Calculated properties

HT-LiCoO2, Pb incorporated on the Co sublattice, 1 in 7
functional: PBEsol
remark: doubtful
net spin moment of the cell: 0.918 μB

rhombohedral LiSbO3(11-20) surface (space group R-3), 5.2 Å film
functional: PBEsol
ionization potential: 7.01 eV

zinc-blende GaSb (space group F-43m), (110) surface, 4.3 Å film
functional: PBE
calculated band gap: 1.03 eV
expt.: bulk GaSb (zincblende, F-43m): band gap = 0.75 eV (300 K, direct)

cubic ordered Al0.75In0.25Sb (space group P-43m)
functional: PET-OMAD-S (machine-learned potential)
volume: 30.3 Å³ per atom

monoclinic ordered Cd0.75Zn0.25Cl2 (space group C2/m)
functional: PBE+D3(BJ)
volume: 24.3 Å³ per atom

TaS2, 2D sheet
functional: PBEsol
work function: 6.02 eV

WMoGe2Si2 (space group Cmmm), Ga substituting for Ge, 1 in 12
functional: SevenNet-0 (machine-learned potential)
substitution energy: -0.12 eV

B2 KCl (space group Pm-3m)
functional: PBE
calculated smallest direct gap: 5.061 eV
expt.: KCl (rock salt, Fm-3m): band gap = 8.7 eV (mostly low-temperature values)

tetragonal Zr2TiN3(001) surface (space group I4/mmm), 6.8 Å film
functional: PBE
work function: 2.13 eV

tetragonal GeO2(100) surface (space group P43212), 10.0 Å film
functional: HSE06
calculated band gap: 4.98 eV
expt.: bulk GeO2 (rutile, P42/mnm): band gap = 4.68 eV (10 K, optical absorption)

GeAsSe, Ga substituting for Ge (site 2 of 2) in a sheet, 1 in 8
functional: r2SCAN+D3(BJ)
calculated widest gap near the Fermi level: 2.087 eV
calculated gap between filled and empty levels: 0.075 eV

trigonal ordered Ga0.5Al0.5N (space group P3m1), neutral vacancy on the N sublattice (next to 3 Al and 1 Ga), 36-atom cell
functional: PBEsol
mean outward shift of the defect site's first shell of neighbours: -0.021 Å
largest shift of a host atom: 0.064 Å

orthorhombic TiRuGe2O8 (space group Imm2)
functional: LDA
net magnetic moment: 0.13 μB per atom

orthorhombic PtPdSi2 (space group Pmn21)
functional: RPBE
density of states within about 0.2 eV of the Fermi level: 0.230 states/eV per atom

CoPd (space group R-3m)
functional: LDA
density of states within about 0.4 eV of the Fermi level: 1.199 states/eV per atom
spin polarisation near the Fermi level: -67.69 %
largest spin moment on one atom: 1.838 μB
expt.: CoPd (phase not stated): ordered moment = 1.97 μB (for Co, neutron diffraction)

rutile SnO2(110) surface (space group P42/mnm), 13.5 Å film
functional: HSE06@PBE
calculated band gap: 2.32 eV
expt.: bulk SnO2 (P42/mnm): band gap = 3.6 eV (300 K, optical)

1T-SnSe2 (space group P-3m1), sheet, 5 layers
functional: PBE0@PBE
electron affinity: 4.86 eV
expt.: SnSe2 (P-3m1): electron affinity = 5.18 eV (n-type)

hexagonal GdZnSi(11-20) surface (space group P-6m2), 4.1 Å film
functional: PBEsol
work function: 3.90 eV

rhombohedral CdSnPAs (space group R3m), neutral vacancy on the P sublattice, 28-atom cell, from the pure elements
functional: PBEsol
formation energy: 0.90 eV

HfTa2C3 (space group I4/mmm), neutral Hf-on-Ta antisite, 30-atom cell, from the pure elements
functional: LAK
remark: doubtful: it includes the strain energy of another functional's geometry
formation energy: -0.93 eV

trigonal CSi3(11-20) surface (space group P3m1), 10.1 Å film
functional: PBEsol
mean distance to the nearest neighbour: 2.000 Å
distance between the film's outermost nuclei: 9.958 Å
shortest distance between two atoms: 1.828 Å

LiNiZn2 (space group Fm-3m), W substituting for Li, 25% W
functional: PBEsol
density of states within about 0.4 eV of the Fermi level: 0.439 states/eV per atom

tetragonal In2Te5(100) surface (space group I4/m), 12.0 Å film
functional: SevenNet-l3i5 (machine-learned potential)
surface energy: 0.07 J/m²

trigonal ordered In0.5Al0.5N(11-20) surface (space group P3m1), 9.9 Å film
functional: PBEsol
surface energy: 1.47 J/m²